{"compound": "Li₂GaBO₄", "space_group": "Pmn2₁", "method": "r2SCAN", "calculated Eg (direct) [eV]": 4.67}
{"compound": "Ba2CoMnO6", "space_group": "C2/m", "method": "r²SCAN+U", "calculated Eg (direct) [eV]": 1.71}
{"compound": "ErFe3(BO3)4", "space_group": "R32", "method": "PBE", "remark": "4f levels left out", "calculated Eg (direct) [eV]": 1.05}
{"compound": "Y₂Cr₂O₇", "space_group": "I4₁/a", "method": "HSE06", "calculated Eg (direct) [eV]": 2.31, "ρ_calc [g/cc]": 5.38}
{"compound": "InSnI2Cl", "space_group": "Cm", "method": "HSEsol", "calculated Eg (direct) [eV]": 2.28, "calculated Eg^SOC [eV]": 2.03, "ρ_calc [g/cc]": 4.07, "decomposition energy (negative if stable) [meV/atom]": 72}
{"compound": "Cu₂S (copper(I) sulfide)", "space_group": "P4/nmm", "method": "HSE06", "calculated Eg (direct) [eV]": 1.25, "experimental value": "Cu2S (γ (chalcocite), P21/c): smallest direct gap 1.83 eV (film, 300 K, transmission and reflection)"}
{"compound": "SrSmCuSe₃", "space_group": "Cmcm", "method": "PBE", "remark": "4f levels left out", "calculated Eg (direct) [eV]": 1.25}
{"compound": "SmCrTeO₆", "space_group": "P3̄1c", "method": "r²SCAN+U", "remark": "4f levels left out", "calculated Eg (direct) [eV]": 3.27}
{"compound": "CsRbPd", "space_group": "Pnma", "method": "HSE06", "calculated Eg (direct) [eV]": 1.16}
{"compound": "NH₄HPBr₃", "space_group": "P1̄", "method": "r²SCAN+D4", "calculated Eg (direct) [eV]": 3.56}
{"compound": "Ba₃Er₄O₉", "space_group": "P3", "method": "HSE06", "remark": "4f levels left out", "calculated Eg (direct) [eV]": 4.93}
{"compound": "Tl₂AgAuS₂", "space_group": "P1̄", "method": "HSE06", "calculated Eg (direct) [eV]": 1.45}
{"compound": "FeTiO₃ (iron(II) titanate)", "space_group": "Cc", "method": "r²SCANh", "calculated Eg (direct) [eV]": 1.68, "ρ_calc [g/cc]": 4.89, "experimental value": "FeTiO3 (ilmenite, R-3): density 4.79 g/cm³"}
{"compound": "CsBaInTe₃", "space_group": "Cmcm", "method": "HSE06", "calculated Eg (direct) [eV]": 1.51}
{"compound": "Rb₂Ag(CN)₂", "space_group": "P1̄", "method": "HSE06", "calculated Eg (direct) [eV]": 3.22}
{"compound": "Na2Sr2W3O12", "space_group": "R32", "method": "HSE06", "calculated Eg (direct) [eV]": 6.24, "ρ_calc [g/cc]": 3.99, "decomposition energy (negative if stable) [meV/atom]": 92}
{"compound": "Na₃Ni₁₀O₂₀", "space_group": "P1̄", "method": "r²SCAN+rVV10", "calculated Eg (direct) [eV]": 0.33}
{"compound": "Cs₃NiO₂(O₂)₂", "space_group": "P1̄", "method": "r²SCAN+U", "calculated Eg (direct) [eV]": 0.70}
{"compound": "LuBO₃ (lutetium borate)", "space_group": "P2₁/m", "method": "r²SCANh", "calculated Eg (direct) [eV]": 6.14, "ρ_calc [g/cc]": 7.24, "decomposition energy (negative if stable) [meV/atom]": 103, "experimental value": "LuBO3 (phase not stated): density 6.9 g/cm³"}
{"compound": "infinite-layer SrCuO₂", "space_group": "P4/mmm", "method": "r2SCAN", "calculated Eg (direct) [eV]": 0.89, "experimental value": "SrCuO2 (Cmcm): band gap 1.42 eV (single crystal, 300 K, polarized absorption)"}
{"compound": "Ba2ZrO3F2", "space_group": "P4/nmm", "method": "HSE06", "calculated Eg (direct) [eV]": 5.25}
{"compound": "Li₆BN₃", "space_group": "Cm", "method": "r2SCAN", "calculated Eg (direct) [eV]": 3.70}
{"compound": "Cs₂CoO₃", "space_group": "C2/m", "method": "r2SCAN", "calculated Eg (direct) [eV]": 1.06}
{"compound": "GdSc4N5", "space_group": "C2/m", "method": "r2SCAN", "calculated Eg (direct) [eV]": 0.84}